r2SCAN+U run on FeTcF7 [Cm] finished: volume per atom = 14 Å3/atom
r2SCAN run on Ruddlesden-Popper Sr3Co2O7 finished: volume per atom = 12 Å3/atom
r2SCAN+U run on Fe3GeO6 [Ima2] finished: volume per atom = 11 Å3/atom
r2SCAN run on Na2TiTaO5F [Pc] finished: calculated band gap = 2.8 eV
HSE06 run on SrLaCuO4 [I4mm] finished: total magnetic moment per atom = 0.0 Bohr magnetons per atom
HSE06 run on ordered Hf0.5Zr0.5Se2 [P2/m] finished: calculated minimum vertical gap between the valence and conduction bands = 1.22 eV
r2SCAN+U+rVV10 run on Fe3(H2PO4)(PO4)(OH)5·H2O [Cm] finished: max. atomic moment = 4.04 μB, net magnetization = 0.00 T, FM stabilisation energy against the most favourable competing order = -97.8 meV per magnetic atom
r2SCAN run on Co3Ni [P63/mmc] finished: max. atomic moment = 1.94 μB, net magnetization = 1.67 T, modulus of the electron spin polarization P(EF) = 48 %, FM stabilisation energy against the most favourable competing order = 259 meV per magnetic atom
PBE run on BaCaSc2O5 [P4/mmm] finished: volume per atom = 14 Å3/atom
r2SCAN run on Sr2CO4 [Pnma] finished: enthalpy of formation = -2.5 eV atom⁻¹
HSE06 run on RbNdBeO3 [P63/mmc] (remark: 4f levels left out) finished: calculated minimum vertical gap between the valence and conduction bands = 4.39 eV
r2SCAN+rVV10 run on BaPtSb [P63/mmc] finished: enthalpy of formation = -1.1 eV atom⁻¹
PBE run on LiNbO3-type manganese titanate finished: ρ_calc = 4.62 g/cm3, decomposition energy (negative if stable) = 36 meV atom⁻¹, cohesive energy per atom = 6.08 eV atom⁻¹; vs experimental value: density = 4.68 g/cm³ (LiNbO3 structure (MnTiO3-II))
r2SCAN run on La3SiO [Pm-3m] finished: volume per atom = 24 Å3/atom
r2SCAN run on scheelite-type HfSiO4 [I41/a] finished: electronic contribution to the dielectric constant = 4.02, lowest optical phonon frequency at Γ = 151 cm^-1, highest Γ-point phonon frequency including LO–TO splitting = 1026 cm^-1; vs experimental value: HfSiO4 (phase not stated): electronic permittivity = 3.8
r2SCAN run on LiIrIn2 [Cmcm] finished: volume per atom = 20 Å3/atom; vs experimental value: LiIrIn2 (Fm-3m): volume = 16.88 Å³/atom (diffraction)